First-principles data

- rhombohedral InSe, at 4.5 GPa: PET-OMat-S+D3(BJ) (machine-learned potential) (remark: without LO-TO splitting) highest optical phonon frequency at Γ 241 1/cm; vs expt.: InSe (γ (3R), R3m) at ambient pressure: highest zone-centre phonon = 225 cm⁻¹ (single crystal, A1 nonpolar mode, Raman scattering)
- NbS [I4$_{1}$md]: HSE06 electronic density of states near the Fermi level (within about 0.2 eV) 0.467 states/eV per atom, ⟨v$_{F}$⟩ 5.178 10⁵ m/s
- Ba2SrCa [Cmm2]: HSE06 (remark: doubtful: it includes the strain energy of another functional's geometry) ΔH$_{f}$ 0.1 eV per atom
- RbLiGeF$_{6}$ [P312], sheared by +1.2% between the [0001] and [1$\bar{1}$00] axes: AM05 computed min. direct gap 6.534 eV
- RbCrF$_{6}$ [R$\bar{3}$], biaxially strained by -3.6% in the (0001) plane: PBEsol highest spin moment of any atom 0.886 μB, strain-induced change in total energy 4.098 meV per atom, mean in-plane stress (negative in compression) -1.375 GPa
- ordered Sn$_{0.5}$Ge$_{0.3}$Si$_{0.2}$ [Cm]: PBEsol V/N 28 Å^3/atom
- GaAl$_{3}$N$_{3}$P [Amm2]: PBEsol Θ$_{D}$ (elastic) 664.2 K
- B$_{5}$N$_{2}$P$_{2}$As [I$\bar{4}$m2]: PET-OMat-S (machine-learned potential) V/N 10 Å^3/atom
- LaAgZnGa$_{2}$ [I$\bar{4}$m2]: HSE06 frequency of the lowest Γ-point optical mode (negative values denote imaginary frequencies) 61.14 1/cm
- CaLuCo$_{2}$Ge$_{2}$ [C2/m]: PET-OMat-S (machine-learned potential) Γ-point frequency of the computational cell's topmost phonon branch 227.0 1/cm
- BaPdIn2 [Cmcm]: PBEsol ΔH$_{f}$ -0.6 eV per atom
- ZnMoO$_{4}$ [P2/c], +1.5% axial strain in the [001] direction: PBEsol V/N 11 Å^3/atom; vs expt.: unstrained ZnMoO4 (P-1): volume = 14.27 Å³/atom (diffraction)
- Sn$_{3}$PtS$_{6}$Se$_{2}$ [P3m1], -2.4% axial strain in the [11$\bar{2}$0] direction: HSE12 computed E$_{gap}$ 1.2 eV
- Sr$_{2}$SiF$_{8}$ [C2/m]: HSE06 (remark: doubtful: it includes the strain energy of another functional's geometry) ΔH$_{f}$ -3.8 eV per atom
- Ca$_{2}$VO$_{4}$ [I4/mmm]: r2SCAN frequency of the lowest Γ-point optical mode (negative values denote imaginary frequencies) 136.8 1/cm
- TiIrAg$_{2}$ [P4/mmm]: r2SCAN intraband plasma energy for polarisation parallel to the c axis 2.939 eV, bulk resistivity × MFP, directional mean 13.56 10⁻¹⁶ Ω m², in-plane ρλ product 11.36 10⁻¹⁶ Ω m², ρλ figure of merit for c-axis transport 22.14 10⁻¹⁶ Ω m²
- SrAl2P2 [P63/mmc]: r2SCAN (remark: without LO-TO splitting) highest optical phonon frequency at Γ 443 1/cm
- HfTaSi$_{2}$O$_{7}$ [C2]: r2SCAN V/N 12 Å^3/atom
- Cs2LaBiSe4 [P2/m]: r2SCAN+D4 m$_{h}$* (harmonic average over directions) 0.580 m_0
- SiSSe [Ima2], at 8 GPa: optB86b-vdW frequency of the lowest Γ-point optical mode (negative values denote imaginary frequencies) 114.0 1/cm
- K$_{3}$SH [Pm$\bar{3}$m]: PET-OMat-S (machine-learned potential) ΔH$_{f}$ -0.6 eV per atom
- CuIn4AlTe8 [P-42m]: PBEsol m$_{h}$* (harmonic average over directions) 0.164 m_0, isotropic shear modulus μ (Hill approximation) 15.46 GPa, Young's modulus (Voigt–Reuss–Hill average) 39.28 GPa, C$_{11}$ 40.95 GPa, C$_{12}$ 20.03 GPa
- Mn5Si [R32]: HISS highest spin moment of any atom 4.339 μB
- FePt2Ni [P4/mmm], -2.25% uniaxial strain along [001]: rev-vdW-DF2 V/N 13 Å^3/atom
- LaCoZn [P-6m2], on the lattice of LaIrZn: r2SCAN nearest-neighbor distance averaged over all atoms 2.741 angstrom, average nearest-neighbor distance at the 3-coordinate Co site 2.501 angstrom
- BaAg2S2 [P-3m1]: r2SCAN V/N 24 Å^3/atom; vs expt.: volume = 23.97 Å³/atom (diffraction)
- ordered Mg$_{0.4}$Cd$_{0.6}$Te [R3m], -3% biaxial strain parallel to (10$\bar{1}$0), zero out-of-plane strain: DD-r2SCANH computed min. direct gap 2.483 eV; vs expt.: Mg0.4Cd0.6Te (alloy, F-43m): band gap = 2.35 eV (film, 5 K)
- Rb3AuI2 [I4/mmm]: LDA ΔH$_{f}$ -1.2 eV per atom
- TiPtRu$_{2}$ [P4/mmm]: LAK electronic density of states near the Fermi level (within about 0.2 eV) 1.019 states/eV per atom, ⟨v$_{F}$⟩ 4.143 10⁵ m/s
- SrPdTe [P$\bar{6}$m2]: rev-vdW-DF2 C$_{13}$ 22.98 GPa, C$_{33}$ 76.83 GPa, C$_{44}$ 20.16 GPa, Poisson's ratio from the Hill-averaged bulk and shear moduli 0.328, longitudinal sound velocity v$_{l}$ (polycrystalline) 3.620 km s⁻¹, transverse elastic wave velocity in the polycrystal 1.832 km s⁻¹
- SrIn2O4 [Pnma], +2.4% uniaxial strain along [001], other dimensions held: DD-r2SCANH computed E$_{gap}$ 4.4 eV; vs expt.: unstrained SrIn2O4 (tunnel structure, Pnma): band gap = 3.6 eV
- Zr$_{5}$In [P$\bar{6}$2m]: PBEsol bulk modulus 102 GPa